DFT results

Ga4Ni3CoGe4 (I-42m), ε_[110] = -2.4%, uniaxial by DFT (r2SCAN) -> computed VBM–CBM gap 0.00 eV
WNiF6 (R-3) by DFT (PBEsol) -> K_0 29 GPa
FeNiCu2 (I-4m2) by hybrid DFT (HSE06) -> V/N 11.8 A^3/atom
Rh5Zr (P2/m) by DFT (PBEsol) -> near-Fermi-level density of states (DOS, window half-width ≈ 0.4 eV) 1.089 states/eV per atom
Ga4In3P4As3 (R3m) by rev-vdW-DF2 (remark: doubtful: it includes the strain energy of another functional's geometry) -> formation energy -0.23 eV per atom
GeSi4C4Sn (P3m1) by DFT (PBEsol) -> V/N 13.0 A^3/atom
Sn2GeSi7 (R3m) by DFT (r2SCAN) -> computed VBM–CBM gap 0.21 eV
NiRhIrTa (Pmmm) by HSEsol -> near-Fermi-level density of states (DOS, window half-width ≈ 0.2 eV) 0.561 states/eV per atom, mean magnitude of the group velocity on the Fermi surface 3.795 10⁵ m/s
CdGa2O4 (P-42m) by SevenNet-l3i5 (machine-learned potential) (remark: without LO-TO splitting) -> maximum zone-center phonon frequency (no LO-TO splitting) 640 cm⁻¹
CaCl2 (P42/mnm) by DFT (PBEsol) -> V/N 27.8 A^3/atom; vs experiment: CaCl2 (Pnnm): volume = 28.09 Å³/atom (diffraction)
InCdTlI3Br3 (P1) by MACE-MPA-0 (machine-learned potential) -> transverse sound velocity v_t of the polycrystalline aggregate 1.024 km s⁻¹, elastic Debye temperature θ_D 99.62 K
Rb2CsP (Fm-3m) by hybrid DFT (HSE06) -> computed VBM–CBM gap 1.50 eV
ZrMnAg2Se4 (Fmm2) by DFT (r2SCAN) (remark: doubtful) -> electron effective mass 0.94 m₀
Ba2LaTaO6 (C2/m) by WC -> computed lowest direct band-gap energy E_dir 3.661 eV
ordered Mg0.5Hg0.5S (R-3m), +0.5% (0001) biaxial strain by hybrid DFT (HSE06) -> computed VBM–CBM gap 2.60 eV
K4AuCl3 (Pm-3m) by DFT (r2SCAN) -> softest optical mode frequency at q = 0 (negative if unstable) 29.72 cm⁻¹
B2NAs (P-4m2), uniaxial [001] strain of +1.6%, laterally clamped by CAM-B3LYP -> computed lowest direct band-gap energy E_dir 3.905 eV
SnPbSi2O8 (C2/m) by v2-sregTM -> electron effective mass 0.25 m₀
ordered Si0.5Ge0.5O2 (P1) by DFT (PBEsol) -> V/N 13.2 A^3/atom
Ag2La2Sr2Se5S (C2/m) by DFT (r2SCAN) -> formation energy -1.80 eV per atom
In4BSb5 (Imm2), +0.5% (001) biaxial strain by PET-OMAD-S (machine-learned potential) -> V/N 30.6 A^3/atom
LiNbO3-type zinc metatitanate (R3c), uniaxial [1-100] strain of +1.6%, laterally clamped by DFT (r2SCAN) -> static relative permittivity 35.4; vs experiment: unstrained ZnTiO3 (ilmenite, R-3): static permittivity = 21 (ceramic, microwave, about 10 GHz)
Hf2ZrCaO7 (C2), +2% (001) biaxial strain by DFT (r2SCAN) -> softest optical mode frequency at q = 0 (negative if unstable) 61.41 cm⁻¹
GaCu2Ag4 (I4/mmm) by hybrid DFT (HSE06) -> near-Fermi-level density of states (DOS, window half-width ≈ 0.2 eV) 0.222 states/eV per atom